DFT results

We ran HSE06@PBE on orthorhombic GeS in Pnma and found that its calculated smallest direct gap is 1.771 eV. When it is measured, the smallest direct gap is 1.59 eV (single crystal, 295 K, photoreflectance). We ran SevenNet-l3i5 (machine-learned potential) on tetragonal SrFeCO₂ in P4/mmm ((100) in-plane biaxial strain of -2.4%) and found that its atomic volume is 12.0 Å^3/atom. We ran PBEsol on K2SnGeCl6 in Pm (-0.75% biaxial strain in the (100) plane) and found that its atomic volume is 29.1 Å^3/atom. We ran PBEsol on orthorhombic niobia in Cmmm (uniaxial strain ε = +2% along [001]) (remark: doubtful) and found that its CBM effective mass is 0.38 m_0. In experiments on unstrained Nb2O5 (phase not stated), the electron mass is 3 m_e (density-of-states). When cubic ordered Cd₀.₅Zn₀.₅In₂O₄ in F-43m is calculated with PBEsol (remark: doubtful), the m_h* (harmonic average over directions) is 3.663 m_0. We ran MACE-MPA-0 (machine-learned potential) on tetragonal chromium mononitride in I4/mmm ((001) in-plane biaxial strain of -2.4%) and found that its strain energy per atom is 13.77 meV atom⁻¹ and its average in-plane stress (tensile positive) is -12.26 GPa. When cubic CdCoO₃ in Pm-3m is calculated with LAK (remark: doubtful), the total magnetic moment per atom is 0.56 μB per atom. When Ti3Bi in P63/mmc (+2% biaxial strain in the (0001) plane, other dimensions held) is calculated with PET-OMAD-S (machine-learned potential), the strain energy per atom is 10.15 meV atom⁻¹ and the average in-plane stress (tensile positive) is 4.316 GPa. We ran PBE on Ba2MnCoO6 in P4/mmm and found that its density of states within about 0.2 eV of the Fermi energy is 0.568 states/eV per atom, its spin polarization ratio near the Fermi energy is 24.09 % and its maximum site-projected spin moment is 2.465 μ_B. We ran PBEsol on Mg3ZnS4 in C2/m and found that its atomic volume is 17.0 Å^3/atom. We ran PBEsol on stephanite (Ag₅SbS₄) ((010) in-plane biaxial strain of +1%) and found that its m_h* (harmonic average over directions) is 2.156 m_0, its strain energy per atom is 0.622 meV atom⁻¹ and its average in-plane stress (tensile positive) is 0.531 GPa. When hexagonal ordered W₀.₅Mo₀.₅STe in P-6m2 ((0001) in-plane biaxial strain of +1.6%) is calculated with r2SCAN+rVV10, the atomic volume is 22.0 Å^3/atom. We ran PBE on L12 LiAl₃ (applied [001]–[110] shear of +2.25%) and found that its density of states within about 0.2 eV of the Fermi energy is 0.319 states/eV per atom, its average v_F is 11.85 10⁵ m/s, its strain energy per atom is 0.908 meV atom⁻¹ and its shear stress τ is 0.890 GPa. When monoclinic Bi₃AsSeTe₅ in Cm is calculated with GFN1-xTB (tight binding), the lowest optical phonon frequency at Γ (imaginary shown as negative) is -34.93 cm-1. We ran GFN1-xTB (tight binding) on Ga3PAs2 in Cm (Cm order) and found that its relative energy vs. Imm2 ordering is 0.902 meV atom⁻¹. We ran GFN1-xTB (tight binding) on orthorhombic ordered Hf₀.₂₅Ti₀.₇₅O₂ in Immm (uniaxial strain ε = +0.75% along [010]) and found that its atomic volume is 9.8 Å^3/atom. When cubic ordered Mg₀.₅Zn₀.₅Al₂O₄ in F-43m ((001) in-plane biaxial strain of +2.4%) is calculated with PBEsol, the crystallographic density D_x is 3.957 g cm⁻³, the mean nearest-neighbour distance is 1.917 Å, the minimum first-shell distance around Zn is 1.969 Å, the longest Zn–neighbour distance in the first coordination sphere is 1.969 Å and the ε_⊥ (normal to the (001) plane) is -2.739 %. We ran PBEsol on TiVO4 in Cmmm and found that its density of states within about 0.2 eV of the Fermi energy is 0.483 states/eV per atom, its spin polarization ratio near the Fermi energy is 98.91 % and its maximum site-projected spin moment is 0.759 μ_B. When MoNbS4 in P-6m2 (-1.2% biaxial strain in the (0001) plane) is calculated with GFN1-xTB (tight binding), the density of states within about 0.2 eV of the Fermi energy is 0.718 states/eV per atom, the strain energy per atom is 2.359 meV atom⁻¹ and the average in-plane stress (tensile positive) is -2.077 GPa. We ran r2SCAN on W3Al in Pm-3n and found that its density of states within about 0.2 eV of the Fermi energy is 0.389 states/eV per atom, its G_H is 155.0 GPa, its polycrystalline Young's modulus (Hill) is 389.9 GPa, its elastic constant C11 is 543.2 GPa, its elastic constant C12 is 130.2 GPa and its elastic constant C44 is 127.8 GPa. When NaTiSi2O6 in C2/c (-1.5% uniaxial strain along [100]) is calculated with PBE, the lattice constant a is 9.783 Å, the unit cell dimension b is 8.889 Å, the unit-cell parameter c is 5.308 Å, the crystallographic density D_x is 3.335 g cm⁻³, the mean nearest-neighbour distance is 1.744 Å and the minimum first-shell distance around Ti is 1.993 Å. Experiment gives NaTiSi2O6 (C2/c) a = 9.692, b = 8.874, c = 5.301 Å (single crystal, single-crystal X-ray diffraction, on the paper's own axes). When Na4AgCoO4 in Pmn21 is calculated with PBE+U, the total magnetic moment per atom is 0.00 μB per atom. When monoclinic CsP₂BiSe₆ in P2₁ is calculated with PBE, the calculated smallest direct gap is 1.974 eV. We ran PBE on monoclinic CoNi₃Ge₄ in Pm ((001) in-plane biaxial strain of -1.2%) and found that its calculated energy gap is 0.00 eV. When tetragonal ScAgC₂ in P4/nmm is calculated with PBE, the density of states within about 0.2 eV of the Fermi energy is 0.219 states/eV per atom. We ran AM05 on triclinic HgV₂P₄O₁₄ in P-1 ((010) in-plane biaxial strain of -2%) and found that its total magnetic moment per atom is 0.14 μB per atom. When trigonal WMo₂VS₈ in P3m1 is calculated with PBE (remark: doubtful: it includes the strain energy of another functional's geometry), the formation energy per atom is -0.85 eV/atom. We ran LDA on scandium orthoaluminate perovskite in Pnma ((010) in-plane biaxial strain of +1.5%) and found that its calculated smallest direct gap is 4.541 eV. When orthorhombic ordered LiTa₀.₅Nb₀.₅O₃ in Amm2 ((100) in-plane biaxial strain of +3%) is calculated with HSE06@PBE, the calculated smallest direct gap is 5.475 eV. We ran r2SCAN+D3(BJ) on orthorhombic NbW₂MoSe₈ in Pmm2 ((010) plane strained biaxially by +1.5%, remaining dimensions unchanged) and found that its strain energy per atom is 6.364 meV atom⁻¹ and its average in-plane stress (tensile positive) is 3.232 GPa. When Li5Ni3As4O16 in Pm is calculated with PBE+U, the maximum site-projected spin moment is 1.790 μ_B. We ran PBEsol on trigonal Mg₃Zn₂CdS₃Se₃ in P31m (uniaxial strain ε = -1.2% along [0001]) and found that its atomic volume is 23.3 Å^3/atom.